According to PBE, La4SbAs3 (space group Pm-3m) has an atomic volume of 31.1 A^3/atom.
According to rigid-ion Morse (force field), GeSi3O8 (space group P-4) (+0.5% biaxial strain in the (001) plane) (remark: doubtful) has an atomic volume of 18.0 A^3/atom.
At the PBEsol level, YSc2In2N5 (space group R-3m) (-1% (11-20) biaxial strain) shows an atomic volume of 12.1 A^3/atom.
At the PET-MAD-S 1.6 (machine-learned potential) level, Zn6STe5 (space group P-4m2) shows an atomic volume of 26.9 A^3/atom.
According to PBE+U, Li20ErGd2As6 (space group Fm-3m) has an atomic volume of 18.6 A^3/atom.
At the MS2 level, Pb3Hf2TiO9 (space group P4/mmm) (under 8 GPa) shows an atomic volume of 12.7 A^3/atom.
At the PET-OMat-S (machine-learned potential) level, ordered In0.75Al0.25P0.75As0.25 (space group P3m1) shows an atomic volume of 25.7 A^3/atom.
At the PBE+D3(BJ) level, SnMoS4 (space group P-6m2) shows an atomic volume of 19.4 A^3/atom.
According to r2SCAN, Nb2TiWO8 (space group Cm) (+1.5% [001] uniaxial strain) has an atomic volume of 12.8 A^3/atom.
According to GFN1-xTB (tight binding), ordered Si2.5Ge0.5N4 (space group Pm) (-3% (001) biaxial strain) has an atomic volume of 11.2 A^3/atom.
At the PBE level, CdIn2Se4 (space group I-4m2) shows an atomic volume of 26.1 A^3/atom.
According to PBEsol, Si8C3Ge5 (space group Cm) (+1.2% (001) biaxial strain) has an atomic volume of 16.7 A^3/atom.
According to SevenNet-l3i5 (machine-learned potential), Ba2SnTiO6 (space group P4/mmm) has an atomic volume of 13.9 A^3/atom.
According to SevenNet-0 (machine-learned potential), ordered Hf0.5Zr0.5ReSi (space group Amm2) has an atomic volume of 16.1 A^3/atom.
According to GFN1-xTB (tight binding), GeSi2N4 (space group I-42d) has an atomic volume of 10.9 A^3/atom.
At the r2SCAN level, CeYCo6B4 (space group P6/mmm) (-3% (0001) biaxial strain) shows an atomic volume of 10.4 A^3/atom.
According to SevenNet-0 (machine-learned potential), La2ScAlO6 (space group P4/mmm) (at 5 GPa) has an atomic volume of 12.0 A^3/atom.
According to PBEsol, ZrTi2PdSi4 (space group Pmmm) has an atomic volume of 14.9 A^3/atom.
At the PBE level, Li2InPb (space group Fm-3m) shows an atomic volume of 21.4 A^3/atom.
Experimentally, unstrained PtS2 (P-3m1) has a volume of 18.26 Å³/atom (diffraction). According to MACE-MPA-0+D3(BJ) (machine-learned potential), PtS2 (space group P-3m1) (+2% [1-100] uniaxial strain) (remark: doubtful: it relaxed to a cell whose proportions differ from the given one's by over 8%) has an atomic volume of 18.3 A^3/atom.
At the PBEsol level, Ge2SiC (space group Pmm2) (at 2.5 GPa) shows an atomic volume of 16.2 A^3/atom.
According to PET-OMat-S (machine-learned potential), IrPt7Ge2Si6 (space group Pm) has an atomic volume of 15.6 A^3/atom.
At the PBE+U level, Eu2FeO3 (space group C2/c) shows an atomic volume of 15.7 A^3/atom.
According to MACE-MPA-0 (machine-learned potential), Pd2GeSi (space group Pmc21) has an atomic volume of 15.5 A^3/atom.
At the PBE level, HfLiTeSe (space group R3m) (under 8 GPa) shows an atomic volume of 20.0 A^3/atom.
Measurements on NiMn (P4/mmm) at ambient pressure find a volume of 11.89 Å³/atom (diffraction). According to PET-OMat-S (machine-learned potential), B2 NiMn (space group Pm-3m) (under 10 GPa) has an atomic volume of 11.9 A^3/atom.
According to LDA, MgCuO2 (space group P-6m2) has an atomic volume of 10.5 A^3/atom.
At the PBEsol level, Ba3Si4 (space group P4_2/mnm) (-0.75% (110) biaxial strain) shows an atomic volume of 29.5 A^3/atom.
At the r2SCAN level, LaIr3Si2 (space group P6/mmm) (-2% (0001) biaxial strain) shows an atomic volume of 16.4 A^3/atom.
According to PBE, Nb2CuCo (space group P4/mmm) (-1% [110] uniaxial strain) has an atomic volume of 14.6 A^3/atom.
According to GFN1-xTB (tight binding), TaSi3C4 (space group P3m1) has an atomic volume of 11.9 A^3/atom.
According to PBEsol, PbSiGe2 (space group P3m1) (+3% biaxial strain in the (0001) plane) has an atomic volume of 27.0 A^3/atom.